{"formula": "Na2Li2Sr2CaSi2N6", "sg": "Cm", "xc": "an estimate of Ce³⁺'s light (PBEsol ΔSCF and a learned potential's force constants)", "estimated ΔE_Stokes(Ce³⁺) [eV]": 0.50, "estimated FWHM of each of the two Ce³⁺ emission bands at 300 K [meV]": 293}
{"formula": "Ba2YAlO5", "sg": "#11", "case": "site: Ba", "xc": "an estimate of Ce³⁺'s light (r2SCAN+U ΔSCF and a learned potential's force constants)", "estimated ΔE_Stokes(Ce³⁺) [eV]": 0.80, "estimated FWHM of each of the two Ce³⁺ emission bands at 300 K [meV]": 355}
{"formula": "K3GdBr6", "sg": "#14", "xc": "an estimate of Ce³⁺'s light (PBEsol ΔSCF and a learned potential's force constants)", "estimated ΔE_Stokes(Ce³⁺) [eV]": 0.10, "estimated FWHM of each of the two Ce³⁺ emission bands at 300 K [meV]": 124}
{"formula": "Ba3Sc2O5I2", "sg": "#139", "xc": "an estimate of Ce³⁺'s light (r2SCAN+U ΔSCF and a learned potential's force constants)", "estimated ΔE_Stokes(Ce³⁺) [eV]": 0.33, "estimated FWHM of each of the two Ce³⁺ emission bands at 300 K [meV]": 221}